r2SCAN+D3 predicts that X2 phase YSO has a V/N of 13 Å³ per atom. When it is measured, the volume is 13.32 Å³/atom (diffraction).

revPBE gives Ce2O3 (P-3m1) a V/N of 16 Å³ per atom. Experiment gives Ce2O3 (P321) a volume of 15.80 Å³/atom (diffraction).

vdW-DF3-opt2 predicts that Heusler Co2FeGe (Fm-3m, #225) has a V/N of 12 Å³ per atom.

MS2 gives fcc palladium a V/N of 15 Å³ per atom. In the lab, it shows a volume of 14.71 Å³/atom (diffraction).

vdW-DF-cx gives RbSb (P212121, #19) a V/N of 42 Å³ per atom. Experiment gives it a volume of 42.17 Å³/atom (diffraction).

PBE+D3 predicts that hexagonal InSc3 (P63/mmc, #194) has a V/N of 22 Å³ per atom. Measurements on InSc3 (P63/mmc) find a volume of 23.13 Å³/atom (diffraction).

r2SCAN0 gives Be3Mn4O12SSi3 (P-43n, #218) a V/N of 12 Å³ per atom. As measured, Be3Mn4O12SSi3 (P-43n) has a volume of 12.14 Å³/atom (diffraction).

r2SCAN+rVV10 predicts that sodium ditungstate (Cmce, #64) has a V/N of 14 Å³ per atom. When it is measured, the volume is 14.36 Å³/atom (diffraction).

r²SCAN predicts that palladium iodate (Pbca, #61) has a V/N of 15 Å³ per atom. Experiment gives Pd(IO3)2 (Pbca) a volume of 14.76 Å³/atom (293 K, diffraction).

LDA gives α-KNO3 (Pnma) a V/N of 14 Å³ per atom. As measured, it has a volume of 15.96 Å³/atom (298 K, diffraction).

LDA gives CsGdCdSe3 (Cmcm) a V/N of 29 Å³ per atom. As measured, CsGdCdSe3 (Cmcm) has a volume of 31.48 Å³/atom (153 K, diffraction).

PET-OMATPES (a learned potential that was trained on r2SCAN), at its own relaxed structure and not DFT's gives monoclinic lithium metazirconate a V/N of 10 Å³ per atom.

r2SCAN+rVV10 gives enargite-type copper thiophosphate a V/N of 17 Å³ per atom. In the lab, it shows a volume of 17.52 Å³/atom (diffraction).

revTPSS predicts that Heusler AlPd2Zr (Fm-3m, #225) has a V/N of 16 Å³ per atom.

PBEsol predicts that Al4W (Cm, #8) has a V/N of 16 Å³ per atom.

r²SCAN predicts that zinc-blende CuCl (F-43m) has a V/N of 19 Å³ per atom. In experiments on CuCl (F-43m), the volume is 19.90 Å³/atom (diffraction).